1. W3S8O (space group Cmmm), at 2 GPa: r2SCAN-L density of states within about 0.4 eV of the Fermi level 0.501 states/eV per atom
2. Pd2Ta (space group Immm): DFT (LDA) lowest optical phonon at the zone centre (negative if imaginary) 125.0 cm⁻¹
3. CoMn3Ni4 (space group P4/mmm), +2.4% uniaxial strain along [110], other dimensions held: DFT-PBEsol (remark: not the ground state) calculated band gap 0.00 eV
4. HgBaAsH (space group P4/nmm): hybrid DFT (HSE06) (remark: doubtful: it relaxed to a cell whose proportions differ from the given one's by over 8%) volume 23.1 Å³ per atom
5. NaFr2H3 (space group I4/mmm): DD-r2SCANH calculated band gap 4.52 eV
6. NiAs-type ScTe: DFT (r2SCAN) energy of formation -1.35 eV per atom
7. Bi3SbS3Te3 (space group Pm), uniaxial strain ε = -0.8% along [010]: SevenNet-0+D3(BJ) (machine-learned potential) energy relative to the unstrained cell 0.198 meV/atom, uniaxial stress, positive in tension -0.278 GPa
8. CdPbAs2 (space group P-4m2): vdW-DF2 bulk modulus 33 GPa
9. Sn2GePb5 (space group Pm), +4.5% biaxial strain in the (001) plane, other dimensions held: PBEsol+SOC density of states within about 0.2 eV of the Fermi level 0.200 states/eV per atom
10. CaSrCs2Cl6 (space group Fm-3m): hybrid DFT (HSE06) calculated smallest direct gap 6.489 eV
11. ScGe2SbSe4S (space group Cm): DFT-PBEsol (remark: doubtful) mean electronic relative permittivity 25.20, long-wavelength refractive index (mean over directions) 5.020
12. TiZr3Si4 (space group Pm): DFT (r2SCAN) density of states within about 0.2 eV of the Fermi level 0.257 states/eV per atom
13. MgRbSbI6 (space group P312): AM05 energy of formation -0.92 eV per atom
14. InAl3As4 (space group P-43m), at 6 GPa: DFT (r2SCAN) calculated band gap 1.85 eV
15. B19 IrMo (space group Pmma): optB88-vdW volume 15.1 Å³ per atom [lab value: volume 14.64 Å³/atom (diffraction)]
16. M-fergusonite NbLuO4, uniaxial strain ε = +2.4% along [100]: DFT (r2SCAN) volume 11.9 Å³ per atom
17. WV4Ti (space group F-43m), +2% biaxial strain parallel to (001): WC density of states within about 0.2 eV of the Fermi level 1.468 states/eV per atom
18. CuAg (space group P6_3/mmc): DFT-PBEsol (remark: doubtful: the cell is unstable against strain in DFT) elastic constant C11 94.50 GPa, elastic constant C12 134.4 GPa, elastic constant C13 81.08 GPa, elastic constant C33 157.6 GPa, elastic constant C44 38.70 GPa
19. Sn5Si2C (space group P3m1): hybrid DFT (HSE06) energy of formation 0.46 eV per atom
20. Y4GaInAs6 (space group Cm): DFT-PBEsol calculated band gap 0.00 eV
21. SnHfSi2CGe3 (space group Cm): hybrid DFT (HSE06) energy of formation 0.26 eV per atom
22. IrRh2Mg3 (space group Cmmm): OFR2 calculated band gap 0.00 eV
23. SiGeN2O (space group P2_1): r2SCAN+D3(BJ) (remark: doubtful: it includes the strain energy of another functional's geometry) energy of mixing from Si2N2O and Ge2N2O in the Cmc21 structure 2.766 meV/atom
24. InMgTlI2Br4 (space group C2), same cell size and shape as TlCdInI2Br4: DFT-PBEsol lowest optical phonon at the zone centre (negative if imaginary) 25.21 cm⁻¹, mean electronic relative permittivity 4.362, long-wavelength refractive index (mean over directions) 2.088
25. Cs2Rb2HFBr2 (space group P2/m): DFT (r2SCAN) (remark: doubtful) hole mass (harmonic mean over directions) 2.394 m_e
26. Bi2Mg2Ca (space group P-3m1): DFT-PBEsol (remark: without LO-TO splitting) top optical phonon 233 cm⁻¹
27. LiI (space group P-3m1), uniaxial strain ε = +0.5% along [1-100]: r2SCAN+D3(BJ) energy relative to the unstrained cell 0.029 meV/atom, uniaxial stress, positive in tension 0.060 GPa
28. ScRbS2O8 (space group P-3m1): DFT-PBEsol lowest optical phonon at the zone centre (negative if imaginary) -74.91 cm⁻¹, mean electronic relative permittivity 2.639, long-wavelength refractive index (mean over directions) 1.625, birefringence (extraordinary less ordinary index) -0.056 [lab value: ScRbS2O8 (phase not stated): refractive index 1.553 (single crystal, at 589 nm, greatest principal value)]
29. AlSc3C (space group Cmmm), same cell size and shape as Sc3AlO: DFT (r2SCAN) (remark: doubtful) electron-phonon coupling constant λ 0.304, electrons' mean free path at 300 K 3.987 nm
30. AlGaB2P4 (space group Amm2): MACE-MPA-0+D3(BJ) (machine-learned potential) volume 15.1 Å³ per atom
31. In2ScLaO6 (space group R-3), uniaxial strain ε = +0.8% along [11-20]: DFT-PBEsol lowest optical phonon at the zone centre (negative if imaginary) 104.1 cm⁻¹, mean electronic relative permittivity 4.263, long-wavelength refractive index (mean over directions) 2.065
32. Pb2AgBr5 (space group C2/c), at 1.5 GPa: DFT (r2SCAN) lowest optical phonon at the zone centre (negative if imaginary) 25.35 cm⁻¹, mean electronic relative permittivity 5.684, long-wavelength refractive index (mean over directions) 2.384